Computed values

Calculations on MgAgAl4 [C2/m] (+2.4% equibiaxial strain in (001)) with PBEsol yield a lowest ω_opt(Γ) (< 0 if imaginary) of 76.55 cm-1.
With vdW-DF-C09, we obtain for Pd3In2 [I4/mmm] a density of states within about 0.2 eV of the Fermi energy of 0.344 states/eV per atom.
With DD-r2SCANH, we obtain for KVBr6 [C2/m] a calculated band-gap energy of 1.29 eV.
Calculations on SrAuCuGe2 [I-4m2] (+2.25% biaxial strain in the (001) plane) with HSE12 yield a calculated band-gap energy of 0.00 eV.
In experiments on CaMoO4 (I41/a), the volume is 12.98 Å³/atom (diffraction). With LDA, we obtain for CaMoO4 [P21/c] a cell volume per atom of 32.6 A^3/atom.
Calculations on La2InCu [Fm-3m] with MACE-MPA-0 (machine-learned potential) yield a cell volume per atom of 28.2 A^3/atom.
Calculations on Ba2CdSbO6 [Fm-3m] with vdW-DF2 yield a density of states within about 0.2 eV of the Fermi energy of 1.052 states/eV per atom, a modulus of rigidity (Hill average) of 42.49 GPa, an E_Hill of 110.5 GPa, a C11 of 156.2 GPa, a C12 of 60.25 GPa and a C44 of 39.17 GPa.
With HSE06, we obtain for Te [P3121] (+0.5% [0001] uniaxial strain) a lowest ω_opt(Γ) (< 0 if imaginary) of 83.06 cm-1.
With r2SCAN, we obtain for MgCuO2 [Cmme] (-1.5% [010] uniaxial strain) a cell volume per atom of 9.3 A^3/atom.
Calculations on Zr2SSeTe2 [P3m1] (-0.8% [11-20] uniaxial strain) with optB88-vdW yield a density of states within about 0.2 eV of the Fermi energy of 0.525 states/eV per atom, an energy difference ΔE with respect to the unstrained lattice of 0.315 meV/atom and a longitudinal stress in uniaxial tension (+) or compression (−) of -0.333 GPa.
Calculations on ordered Sc0.75Al0.25N [Pm-3m] (under 15 GPa) with HSE06 yield a calculated band-gap energy of 1.31 eV.
With PET-MAD-S 1.6 (machine-learned potential), we obtain for wurtzite InP [P63mc] (+0.75% uniaxial strain along [1-100]) an energy difference ΔE with respect to the unstrained lattice of 0.367 meV/atom and a longitudinal stress in uniaxial tension (+) or compression (−) of 0.615 GPa.
In the lab, unstrained BeS (F-43m) shows a band gap of 5.5 eV. With B1WC, we obtain for BeS [P-3m1] (in the unit cell of BeSe) a calculated band-gap energy of 4.63 eV.
Calculations on Sc3Se2S [Immm] (+2% [001] uniaxial strain) with SevenNet-0 (machine-learned potential) (remark: without LO-TO splitting) yield a highest phonon wavenumber at q = 0 (without LO–TO splitting) of 257 cm-1.
With PBEsol, we obtain for Ca4Ni [Pm-3m] a B0 of 26 GPa.
Calculations on Ba2CuTeO6 [I4/mmm] with PBEsol yield a density of states within about 0.2 eV of the Fermi energy of 0.158 states/eV per atom and a maximum site-projected spin moment of 0.539 μB.